DFT results

With DFT-PBEsol, we obtain for Sc2TaNbO8 (C2) a static dielectric constant of 29.
With DFT (r2SCAN), we obtain for BaMgOS (P63mc) (on the lattice of BaCdOS) a static dielectric constant of 10.
With DFT-PBEsol, we obtain for Mg₂Zn₂SSe₃ (P3m1) (+1% uniaxial strain along [11-20]) a static dielectric constant of 9.
Calculations on SrV₂O₆ (C2/m) (+1.6% biaxial strain in the (010) plane) with DFT (r2SCAN) yield a static dielectric constant of 19.
With r2SCAN+D3(BJ), we obtain for Sr2PtO4 (Cmmm) a static dielectric constant of 10.
Calculations on SrCa₃O₄ (Pm-3m) with DFT (r2SCAN) yield a static dielectric constant of 18.
With DFT (r2SCAN), we obtain for K₂ScInO₄ (P2/m) a static dielectric constant of 13.
Calculations on InVO4 (I41/a) with DFT-PBEsol yield a static dielectric constant of 22.
Calculations on KCuCl₂ (I-42d) (-1.5% biaxial strain in the (001) plane) with r2SCAN+D4 yield a static dielectric constant of 8.
With DFT (r2SCAN), we obtain for Na₂KPS₄ (I-42m) (on the lattice of Na2TlPS4) a static dielectric constant of 7.
Experiment gives SrWO4 (I41/a) a static permittivity of 8.6 (powder, microwave permittivity measurement). With r2SCAN+D3(BJ), we obtain for scheelite SrWO4 (I41/a) a static dielectric constant of 9.
When HfSiO4 (I41/amd) is measured, the static permittivity is 9.71 (powder, LCR meter at 1 MHz). Calculations on HfSiO4 (I41/amd) with DFT (r2SCAN) yield a static dielectric constant of 12.